* Eu2FeH6 (#225), +1% (001) biaxial strain: PBEsol+U calculated electronic band gap 1.02 eV
* Lu2Mn3NiGe4 (#21): DFT (r2SCAN) (remark: doubtful) transverse sound velocity v_t of the polycrystalline aggregate 2.424 km s⁻¹, Debye temperature Θ_D from the average sound velocity 312.5 K
* MgSc2Ti (#65): DFT (r2SCAN) lattice parameter a 4.535 Å, length of lattice vector b 4.536 Å, cell length c 8.593 Å, density 3.046 g/cm3, average nearest-neighbor distance ⟨d_NN⟩ 3.064 Å, avg. distance from Ti to its 12 NNs 3.080 Å
* Pb2ZnSeTe2 (#119): DFT (PBEsol) calculated electronic band gap 0.49 eV
* MnIn2 (P4/mmm): DFT (r2SCAN) density 6.926 g/cm3, average nearest-neighbor distance ⟨d_NN⟩ 2.816 Å, lattice parameter a 4.761 Å, cell length c 3.011 Å, mean In-site bond distance (CN = 6) 2.881 Å
* In3GaAl2P6 (#115): DFT (PBEsol) ΔE_f -0.35 eV per atom
* Ti2VSi3 (#38), pressure: 4 GPa: DFT (r2SCAN) maximum distance from Ti to its first-shell neighbors 2.878 Å, volume strain ε_V -2.438 %
* Li2ZnThTe4 (P2/m): hybrid DFT (HSE06) lowest optical phonon frequency at Γ (imaginary shown as negative) -60.43 cm⁻¹
* Na2TiTeO6 (#148): DFT (PBEsol) reciprocal of the direction-averaged inverse hole effective mass 2.387 m₀, G_VRH 79.01 GPa, Young's modulus E in the Hill approximation 201.8 GPa, C11 288.3 GPa, C12 89.30 GPa
* Ba2SrCu6Al3 (C2/m): r2SCAN+D3(BJ)-ATM calculated electronic band gap 0.00 eV
* SiP (#12), +3% uniaxial deformation along [010], cell otherwise fixed: HSE06+D3(BJ) calculated electronic band gap 1.06 eV [experimental value: unstrained SiP (Cmc21): band gap = 1.71 eV]
* RbLaSSe (#160), in the CsLaSSe lattice: r2SCANh calculated electronic band gap 3.29 eV
* ZnCdSn2P3Sb (#1): PBE0 calculated direct band gap 1.550 eV
* Heusler MnFe2Si, strained +3.6% in shear between [110] and [001]: MACE-MPA-0 (machine-learned potential) (remark: without LO-TO splitting) ω_max(Γ) 324 cm⁻¹
* CaRh2B2 (#70): PBEsol+DMFT maximum dynamically screened moment of a d shell in the paramagnetic state 0.038 μ_B, largest instantaneous d-shell magnetic moment 1.210 μ_B, mass enhancement factor 1.032
* PtNO2F6 (#65), pressure: 6 GPa: BLYP+SOC (remark: doubtful: the run may have ended in a false, metastable or unconverged electronic or spin state) net magnetization 0.01 μB/atom
* Cs2Na2Mg4SbAs3 (I4mm), -3.6% biaxial strain in the (001) plane: PET-OMAD-S (machine-learned potential) V/N 28.7 Å^3/atom
* CaCdF4 (#123): vdW-DF-cx enthalpy of mixing ΔH_mix from the Fm-3m end members CaF2 and CdF2 -5.450 meV atom⁻¹
* MgGePN (#24): DFT (r2SCAN) reciprocal of the direction-averaged inverse hole effective mass 0.454 m₀, G_VRH 49.91 GPa, Young's modulus E in the Hill approximation 127.4 GPa, highest Gamma-point phonon wavenumber of the calculated cell 598.5 cm⁻¹, enthalpy of mixing ΔH_mix from the I-42d end members MgGeP2 and MgGeN2 210.5 meV atom⁻¹, Poisson's ratio (Hill) 0.276
* CoCu (#38): DFT (r2SCAN) ΔE_f 0.15 eV per atom
* Ta2P3 (P-6m2), on the lattice of Mo2P3: HSE12s lowest optical phonon frequency at Γ (imaginary shown as negative) 120.5 cm⁻¹
* Fe5Ga (#12), ε_[010] = +0.8%, uniaxial: DFT (PBEsol) density of states N(E) averaged over approximately E_F ± 0.2 eV 0.657 states/eV per atom, DOS spin polarization near E_F 6.81 %, max. atomic spin moment m_s 2.289 μ_B, E_strained − E_unstrained 0.469 meV atom⁻¹, uniaxial tensile stress (negative in compression) 1.835 GPa
* ScNb2Ru3 (#123), in the YNb2Ru3 lattice: DFT-LDA density of states N(E) averaged over approximately E_F ± 0.2 eV 0.850 states/eV per atom
* chalcopyrite CuAlS2, +3% (110) biaxial strain: DFT (PBEsol) (remark: without LO-TO splitting) ω_max(Γ) 420 cm⁻¹ [experimental value: unstrained CuAlS2 (I-42d): highest zone-centre phonon = 446 cm⁻¹ (single crystal, 300 K, Raman scattering)]
* Ti4MoWAl6 (#12): DFT (r2SCAN) lowest optical phonon frequency at Γ (imaginary shown as negative) 119.7 cm⁻¹
* FeRhSi2 (P4/mmm), on the lattice of FeCoSi2: hybrid DFT (HSE06) net magnetization 0.30 μB/atom
* MoRh (#10): PET-OMat-S (machine-learned potential) lowest optical phonon frequency at Γ (imaginary shown as negative) 110.4 cm⁻¹
* ordered W0.5Mo0.5Pt (#47): DFT (PBEsol) (remark: without LO-TO splitting) ω_max(Γ) 202 cm⁻¹
* Y3SiC (#221): DFT (PBEsol) ΔE_f -0.54 eV per atom
* MgCaS2 (R-3m): hybrid DFT (HSE06) calculated electronic band gap 3.80 eV
* HfNb3CN3 (P3m1): DFT (r2SCAN) calculated electronic band gap 0.00 eV
* CaBi2O6 (#162), +0.5% (0001) biaxial strain: DFT (PBEsol) (remark: without LO-TO splitting) ω_max(Γ) 557 cm⁻¹